HfTiGe (space group Ima2) by r2SCAN → formation energy from the elements -0.64 eV per atom
CuIn4AlTe8 (space group P-42m, #111) by PET-OMAD-S (machine-learned potential) → cell volume per atom 32.8 Å³ per atom
SrCaAuGa (space group R3m, #160) by PBEsol → bulk elastic modulus 26 GPa
Pb2Hg2ZnS5 (space group I-4m2) by SCAN+rVV10 (remark: doubtful: it includes the strain energy of another functional's geometry) → formation energy from the elements -0.37 eV per atom
AlB4P3As2 (space group R3m, #160), at 3 GPa by HSE06 → computed band gap 0.83 eV
Cd4Hg3S6Se (space group R3m, #160) by Stillinger-Weber (force field) → modulus of rigidity (Hill average) 31.90 GPa, E_VRH 81.63 GPa, elastic stiffness constant C11 107.7 GPa, elastic stiffness constant C12 39.70 GPa, elastic stiffness constant C13 37.11 GPa, elastic stiffness constant C33 111.9 GPa
Pt2PdB (space group Imma, #74) by r²SCAN+SOC (remark: doubtful: it includes the strain energy of another functional's geometry) → formation energy from the elements -0.18 eV per atom
Ti4STe7 (space group P3m1, #156) by rVV10 → density ρ 5.643 g/cm³, mean NN distance 2.763 angstrom, length of lattice vector a 3.751 angstrom, length of lattice vector c 26.97 angstrom, mean bond length between the Ti site and its 6 nearest neighbours 2.780 angstrom
NiZnAl (space group P4_2/mmc, #131) by HSE06 → bulk elastic modulus 113 GPa
GaAl3Sb3As (space group R3m) by r2SCAN → density ρ 4.441 g/cm³, mean NN distance 2.587 angstrom, length of lattice vector a 4.276 angstrom, length of lattice vector c 41.87 angstrom, mean bond length between the Sb site and its 4 nearest neighbours 2.643 angstrom
TiNb2Mn (space group Immm, #71) by LDA → electronic density of states near the Fermi level (within about 0.2 eV) 0.863 states/eV per atom, average Fermi velocity 3.851 10⁵ m/s
Au2InGaSe4 (space group I-4, #82) by HISS+SOC → cell volume per atom 25.5 Å³ per atom
In4SnO8 (space group C2/m, #12) by r2SCAN → electron band mass 0.23 mₑ
YAg2Zn2 (space group I4/mmm, #139), +1.2% biaxial strain in the (110) plane by PBEsol → electronic density of states near the Fermi level (within about 0.2 eV) 0.535 states/eV per atom, E_strain 2.699 meV per atom, average of the two in-plane principal stresses (tension taken as positive) 1.942 GPa
Ti2SSe3 (space group Pm, #6) by LDA → computed band gap 0.00 eV
Ta10NbV (space group C2/m, #12) by PBEsol → computed band gap 0.00 eV
Pb5STe4 (space group R3m, #160) by MS1 → computed Eg (direct) 1.111 eV
In6WO12 (space group R-3, #148), -2.4% uniaxial strain along [0001] by r2SCAN (remark: without LO-TO splitting) → highest phonon wavenumber at q = 0 (without LO–TO splitting) 838 cm^-1
Ti2VMoN2 (space group Imm2), -3% uniaxial strain along [001], other dimensions held by optPBE-vdW → electronic density of states near the Fermi level (within about 0.2 eV) 0.763 states/eV per atom, E_strain 8.543 meV per atom, σ (uniaxial, tension positive) -7.405 GPa
AlN (space group F-43m), -1% uniaxial strain along [110] by HSE06 → cell volume per atom 10.3 Å³ per atom; vs measured: unstrained AlN (P63mc): volume = 10.43 Å³/atom (diffraction)
Sc2RuCd2 (space group I4/mmm, #139) by TM → electronic density of states near the Fermi level (within about 0.2 eV) 0.388 states/eV per atom
SrCaIr2Fe2Ge4 (space group C222, #21) by PET-OMat-S (machine-learned potential) → lowest optical phonon frequency at Γ (imaginary shown as negative) 72.58 cm^-1
Ba2ScTaO6 (space group Fm-3m), on the lattice of Ba2FeTaO6 by HSE06 → computed band gap 4.80 eV; vs measured: unstrained Ba2ScTaO6 (Fm-3m): band gap = 4.66 eV (powder, diffuse reflectance)
beta-hafnium molybdate, -1% biaxial strain in the (001) plane by PBEsol → lowest optical phonon frequency at Γ (imaginary shown as negative) 61.54 cm^-1